We ran PBE on hexagonal close-packed Re (under biaxial strain of +1% in the (11-20) plane) and found that its lowest optical phonon at the zone centre (negative if imaginary) is 46.34 cm⁻¹.

We ran EAM (force field) on Ti<sub>2</sub>TaNi<sub>2</sub>Al<sub>11</sub> (P4mm) and found that its bulk modulus is 73 GPa.

When vacancy-ordered double perovskite Cs2SnCl6 (Fm-3m) is calculated with PET-OMAD-S (machine-learned potential), the volume is 31 Å³ per atom. In the lab, it shows a volume of 30.97 Å³/atom (diffraction).

We ran PBE on Ta<sub>2</sub>O<sub>5</sub> (Cmmm) (remark: doubtful) and found that its mean electron effective mass is 0.42 electron masses.

We ran PBE on LiC (Immm) and found that its longest distance from C to its first shell of neighbours is 1.258 Å.

We ran PET-OMat-S+D3(BJ) (machine-learned potential) on InS (P63/mmc) (remark: without LO-TO splitting) and found that its highest zone-center phonon frequency is 296 cm⁻¹. Measurements on InS (Pnnm) find a highest zone-centre phonon of 317.6 cm⁻¹ (single crystal, 300 K, Raman scattering).

When TeI<sub>2</sub> (P4<sub>2</sub>/mnm) is calculated with r2SCAN+D3(BJ), the volume is 49 Å³ per atom.

We ran HSE06@PBE on rock-salt ZnO (Fm-3m) and found that its calculated band gap is 2.6 eV. Experimentally, ZnO (phase not stated) has a band gap of 3.2 eV (near room temperature).

We ran PBEsol on Lu<sub>2</sub>Hf<sub>2</sub>O<sub>7</sub> pyrochlore (remark: without LO-TO splitting) and found that its highest zone-center phonon frequency is 795 cm⁻¹.

When Hf<sub>2</sub>ZrNb<sub>3</sub>N<sub>6</sub> (P3m1) is calculated with MACE-MPA-0 (machine-learned potential), the volume is 11 Å³ per atom.

When RuCo<sub>2</sub>Ni<sub>2</sub>Si<sub>10</sub> (R3m) is calculated with PBEsol, the volume is 13 Å³ per atom.

When CsCl-type KBr is calculated with PBEsol (remark: without LO-TO splitting), the highest zone-center phonon frequency is 92 cm⁻¹. Experimentally, KBr (Fm-3m) has a highest zone-centre phonon of 115 cm⁻¹ (film, far-infrared transmission).

We ran PBE on ZrSiC<sub>2</sub> (P6<sub>3</sub>mc) and found that its calculated band gap is 0.9 eV.

When CrMoN2 (P-3m1) (-2.25% biaxial strain in the (11-20) plane) is calculated with RPBE (remark: doubtful), the density of states within about 0.2 eV of the Fermi level is 0.672 states/eV per atom and the mean Fermi velocity is 4.302 10⁵ m/s.

When cubic K<sub>2</sub>AgSbCl<sub>6</sub> is calculated with RPBE, the volume is 33 Å³ per atom.

We ran rev-vdW-DF2 on Cd<sub>2</sub>ZnF<sub>6</sub> (Immm) and found that its formation energy is -2.3 eV per atom.

We ran r2SCAN on HfNb3N4 (Imm2) (+2% biaxial strain in the (100) plane) and found that its volume is 11 Å³ per atom.

When LaCoPtSi<sub>2</sub> (I-4m2) (with the lattice vectors of LaCoCuSi<sub>2</sub>) is calculated with PBEsol, the density of states within about 0.2 eV of the Fermi level is 0.554 states/eV per atom, the spin polarisation near the Fermi level is 8.30 % and the largest spin moment on one atom is 0.846 μB.

When Ag<sub>5</sub>NiSn<sub>2</sub> (Pmmn) (under biaxial strain of +0.8% in the (100) plane) is calculated with PBEsol, the volume is 17 Å³ per atom.

We ran WC on L10 FeNi (P4/mmm) (external pressure of 1.5 GPa) and found that its net magnetic moment is 1.6 μB per atom. In the lab, Fe0.5Ni0.5 (alloy, Fm-3m) at ambient pressure shows a saturation moment per atom of 1.65 μB (magnetisation).

We ran PBEsol on In<sub>3</sub>AlGa<sub>2</sub>P<sub>6</sub> (P31m) (under biaxial strain of -1% in the (0001) plane) (remark: doubtful) and found that its static dielectric constant is 12.

We ran LDA on In<sub>2</sub>B<sub>3</sub>N<sub>4</sub>P (R3m) and found that its density of states within about 0.2 eV of the Fermi level is 0.196 states/eV per atom.

When Cd<sub>3</sub>BeZnSeTe<sub>4</sub> (C222) is calculated with HSE06@PBE, the calculated band gap is 1.6 eV.

When CdZnO<sub>2</sub> (P3m1) (under +1.5% shear between [0001] and [1-100]) is calculated with PBE, the mean distance to the nearest neighbour is 2.064 Å, the shortest distance from O to its first shell of neighbours is 1.969 Å and the longest distance from O to its first shell of neighbours is 2.231 Å.